{"compound": "PbCd₆S₇", "space_group": "R3m", "method": "DFT (PBEsol)", "volume per atom [Å^3/atom]": 26.0}
{"compound": "Ac₂O₃", "space_group": "P3̄m1", "method": "PET-OMat-S (machine-learned potential)", "volume per atom [Å^3/atom]": 18.5, "measured": "volume 18.16 Å³/atom (diffraction)"}
{"compound": "Xe", "space_group": "Im-3m", "method": "rVV10", "volume per atom [Å^3/atom]": 55.2}
{"compound": "TaNb₁₀", "space_group": "C2/m", "system": "+1% (001) biaxial strain", "method": "PET-OMat-S (machine-learned potential)", "volume per atom [Å^3/atom]": 18.4}
{"compound": "BaZnO₂", "space_group": "P3₁21", "system": "+2% [0001] uniaxial strain", "method": "DFT (PBEsol)", "volume per atom [Å^3/atom]": 16.6, "measured": "unstrained BaZnO2 (P3121): volume 16.84 Å³/atom (diffraction)"}
{"compound": "Ce₂STeH₂", "space_group": "P3̄m1", "method": "r2SCAN meta-GGA", "volume per atom [Å^3/atom]": 19.0}
{"compound": "UNi₂Ge₂", "space_group": "I4/mmm", "system": "+1% (100) biaxial strain", "method": "PET-OMat-S (machine-learned potential)", "volume per atom [Å^3/atom]": 16.1, "measured": "unstrained UNi2Ge2 (I4/mmm): volume 15.96 Å³/atom (diffraction)"}
{"compound": "Cd₃S₂Te", "space_group": "P6₃mc", "method": "r2SCAN meta-GGA", "volume per atom [Å^3/atom]": 28.5}
{"compound": "hexagonal-diamond Ge", "method": "Tersoff (force field)", "volume per atom [Å^3/atom]": 22.6, "measured": "Ge (Fd-3m): volume 22.64 Å³/atom (298 K, diffraction)"}
{"compound": "SrSbAsO₆", "space_group": "P3̄1m", "method": "MACE-MPA-0 (machine-learned potential)", "volume per atom [Å^3/atom]": 14.1}
{"compound": "HfAuGa", "space_group": "P-62m", "method": "AM05", "volume per atom [Å^3/atom]": 17.6}
{"compound": "Mg₃RuPd₂InGe₂", "space_group": "Amm2", "method": "BEEF-vdW", "volume per atom [Å^3/atom]": 17.6}
{"compound": "C₇H₆N₄Se₃", "space_group": "P1̄", "method": "HSE06+D3", "volume per atom [Å^3/atom]": 13.5}
{"compound": "Ca₄N₂Se", "space_group": "Cmcm", "method": "r2SCAN meta-GGA", "volume per atom [Å^3/atom]": 19.8}
{"compound": "Mo", "method": "AM05", "volume per atom [Å^3/atom]": 15.3, "measured": "volume 15.59 Å³/atom (diffraction)"}
{"compound": "Sn8Ge3Si5", "space_group": "Pm", "method": "r2SCAN meta-GGA", "volume per atom [Å^3/atom]": 27.5}
{"compound": "FeTaNbO₆", "space_group": "Cm", "system": "moments aligned in the same direction", "method": "DFT-LDA", "volume per atom [Å^3/atom]": 11.7}
{"compound": "W₅As₄", "space_group": "I4/m", "method": "DFT (PBEsol)", "volume per atom [Å^3/atom]": 16.7}
{"compound": "MgTl2CdF6", "space_group": "P4/mmm", "system": "at 3 GPa", "method": "HSE06 hybrid DFT", "volume per atom [Å^3/atom]": 15.2}
{"compound": "GaAl₆Sb₄As₃", "space_group": "R3m", "method": "PET-OMAD-S (machine-learned potential)", "volume per atom [Å^3/atom]": 26.3}
{"compound": "Al₄Se₄TeS", "space_group": "Pmm2", "system": "-3% (100) biaxial strain", "method": "CHGNet 0.3.0 (machine-learned potential)", "volume per atom [Å^3/atom]": 27.0}
{"compound": "Pt₈Li", "space_group": "I4/mmm", "method": "r²SCAN+SOC", "volume per atom [Å^3/atom]": 14.8}
{"compound": "C₁₀H₅Cl₂NO₂", "space_group": "P1̄", "system": "at p = 2 GPa", "method": "HSE06+D3", "volume per atom [Å^3/atom]": 10.4, "measured": "C10H5Cl2NO2 (P-1) at ambient pressure: volume 11.82 Å³/atom (173 K, diffraction)"}
{"compound": "Ag4TeS5", "space_group": "I4/m", "system": "at 2.5 GPa", "method": "CHGNet 0.3.0 (machine-learned potential)", "volume per atom [Å^3/atom]": 19.3}